DFT results

Compound & Space group & System & lab value & Functional & Remark & Result \\
\hline
Mn5Si3-type Zr5Si3 & P63/mcm & - & formation enthalpy -613 kJ/mol & DFT-r2SCAN & - & formation enthalpy -0.87 eV atom⁻¹ \\
AsGa & - & - & a = 5.654 Å (zincblende) & PBE0 & - & cell parameter a 5.676 Å \\
CsCl-type BrTl & No. 221 & - & formation enthalpy -0.8975 eV/atom (298.15 K) & r²SCAN-L & - & formation enthalpy -0.98 eV atom⁻¹ \\
LiYF4 & I41/a & - & shear modulus 32 GPa, Young's modulus 75.8 GPa (tetragonal), Poisson's ratio 0.33 (laser rod material), C11 121 GPa (ultrasonic), C12 60.9 GPa (single crystal), C13 52.6 GPa (ultrasonic) & DFT-PBEsol & - & shear modulus (isotropic average) 32.6 GPa; E (polycrystalline average) 86.5 GPa; Poisson's ratio (polycrystalline average) 0.329; C11 122 GPa; C12 54.5 GPa; C13 62.7 GPa \\
akimotoite (MgO3Si) & - & - & shear modulus 132 GPa (single crystal, Brillouin spectroscopy at room conditions), Poisson's ratio 0.24 (akimotoite), C11 472 GPa (ilmenite structure, 298 K), C12 153 GPa (single crystal, Brillouin spectroscopy at room conditions), C13 70 GPa (ilmenite structure, 298 K); MgO3Si (phase not stated): Young's modulus 90 GPa (ceramic) & revPBE+D3 & - & shear modulus (isotropic average) 127 GPa; E (polycrystalline average) 315 GPa; Poisson's ratio (polycrystalline average) 0.237; C11 435 GPa; C12 142 GPa; C13 78.2 GPa \\
berthierite (FeS4Sb2) & No. 62 & - & - & optB86b-vdW & - & magnetization M 0.00 μB per atom \\
LiF & Fm-3m & on the r2SCAN structure & formation enthalpy -144.7 kcal/mol, or -3.137 eV/atom (298 K) & RPA & - & formation enthalpy -3.16 eV atom⁻¹ \\
Rb3Sb2Br9 & P-3m1 & - & volume 37.89 Å³/atom (diffraction) & BLYP & - & volume per atom 43.0 Å³ per atom \\
cubic Fe5O12Tb3 & No. 230 & - & saturation moment per atom 0.91 μB (garnet, saturation moment at 0 K) & DFT-r2SCAN & 4f moments left out & magnetization M 0.25 μB per atom \\
CoFe2O4 & Imma & - & - & r²SCAN0 & - & μ_spin(Co) 2.62 Bohr magnetons; μ_spin(Fe) 4.08 Bohr magnetons \\
BaSO4 & Pnma & - & a = 8.872, b = 5.452, c = 7.149 Å (powder XRD at ambient conditions, on the paper's own axes) & DFT-r2SCAN & - & cell parameter a 8.931 Å; cell parameter along the b axis 5.474 Å; c-axis length 7.195 Å \\
CuF & F-43m & - & - & BEEF-vdW, with its ensemble's spread & - & formation enthalpy -0.93 eV atom⁻¹ \\
columbite MnNb2O6 & - & - & volume 11.73 Å³/atom (diffraction) & revPBE+D3 & D3 may have made this false & volume per atom 11.7 Å³ per atom \\
rock-salt NaCl & Fm-3m & - & optical gap 7.9 eV (lowest absorption peak) & B3LYP & - & theoretical smallest valence-to-conduction band separation at the same k-point 6.67 eV \\
cubic LaRu4Sb12 & No. 204 & - & - & BLYP & - & volume per atom 26.0 Å³ per atom \\
VCl3 & R-3 & - & a = 6.01 Å (FeCl3 type, X-ray powder diffraction) & BLYP & it relaxed far from the starting structure & cell parameter a 6.378 Å; c-axis length 31.850 Å \\